Calculated properties

NaCaAsO4 [Pnma], +4.5% biaxial strain in the (001) plane by PET-OMat-S (machine-learned potential) => ΔE vs. the undeformed cell 19.53 meV atom⁻¹, direction-averaged in-plane stress σip (positive for tension) 4.455 GPa
beta-quartz GeO2 [P6222], at 9 GPa by GGA-PBE => calculated Eg^dir 3.396 eV [experimental value: GeO2 (rutile, P42/mnm) at ambient pressure: optical gap 5.35 eV (direct-allowed transition)]
ScGeSbTe4, atomically thin sheet by r²SCAN (remark: doubtful) => VBM depth below vacuum 4.88 eV
SrCaGe [Pnma] by GGA-PBE => mass density 3.576 g/cc, average nearest-neighbor distance 3.138 Å, lattice constant a 8.151 Å, unit cell dimension b 4.972 Å, unit-cell edge length c 9.182 Å, ⟨dNN⟩ (Ge site, 9-fold coordination) 3.315 Å [experimental value: a = 8.124, b = 4.949, c = 9.184 Å (single crystal, single-crystal X-ray diffraction, on the paper's own axes)]
NaFeF3 [Cmcm], spins alternating (001) planes by r²SCAN => maximum local spin moment 3.616 μB [experimental value: NaFeF3 (Pnma): ordered moment 4.242 μB (for Fe, powder neutron diffraction)]
YSc4N5 [I4/m], +1% biaxial strain in the (110) plane by r²SCAN => ΔE vs. the undeformed cell 3.300 meV atom⁻¹, direction-averaged in-plane stress σip (positive for tension) 4.285 GPa
CeCuSn [P63mc], on the lattice of CeAgSn by GGA-PBEsol => average nearest-neighbor distance 2.901 Å, ⟨dNN⟩ (Cu site, 7-fold coordination) 2.951 Å
HfCo2 [Fd-3m], -1.5% biaxial strain in the (001) plane by AM05 => density of electronic states g(E) within roughly 0.2 eV on either side of the Fermi level 1.326 states/eV per atom, spin polarisation in the vicinity of the Fermi level 0.28 %, maximum local spin moment 0.219 μB
Ga3AlP4 [Amm2], at 6 GPa by GFN1-xTB (tight binding) => V/N 20.6 Å3/atom
vacancy-ordered double perovskite Cs2ZrI6, +1.6% biaxial strain in the (001) plane by GGA-PBEsol => calculated Eg^dir 1.663 eV
MnFeNi6 [P4/mmm] by MEAM (force field) (remark: without LO-TO splitting) => top zone-centre optical mode 309 1/cm
Mn2CuAl [Pmmm], +2.25% shear strain between [010] and [100] by MACE-MPA-0 (machine-learned potential) => ΔE vs. the undeformed cell 2.375 meV atom⁻¹, stress in shear 2.594 GPa
Sc2GeSiO7 [Cm], +1.6% biaxial strain in the (001) plane, other dimensions held by r2SCAN+rVV10 (remark: doubtful) => hole eff. mass (directional harmonic avg.) 2.454 m₀
SnPSe3 [P21/c] by GGA-PBE (remark: doubtful: the k-points may have missed a band edge, or a crossing of bands) => electron effective mass 0.63 m₀
HfNbN2 [Ama2] by PET-MAD-S 1.6 (machine-learned potential) => V/N 11.1 Å3/atom
Sn2GeSi3N8 [Pm], +0.5% biaxial strain in the (001) plane by GGA-PBEsol => electron effective mass 0.33 m₀